compound & space group & case & theory & volume [Å³/atom] & experiment \\
\hline
Cu2PbO2 & C2/c & - & SG4 & 14.5 & volume = 15.08 Å³/atom (diffraction) \\
GeSi2 & P-3m1 & -0.5% biaxial strain in the (0001) plane & Tersoff (force field) & 20.7 & - \\
W₃Mo & Fm3̄m, no. 225 & - & HISS & 15.6 & - \\
KTlInTaSe₄ & I222, no. 23 & - & WC & 29.7 & - \\
LiLuSi2O6 & R-3 & - & PBEsol & 10.3 & - \\
magnesia & P4₂/mnm, no. 136 & - & PET-OMat-S (machine-learned potential) & 12.8 & MgO (Fm-3m): volume = 9.34 Å³/atom (diffraction) \\
BaSr₃SnGe₃ & Pmm2, no. 25 & - & HISS & 31.5 & - \\
rock-salt yttrium mononitride & - & - & r2SCAN & 14.7 & volume = 14.50 Å³/atom (diffraction) \\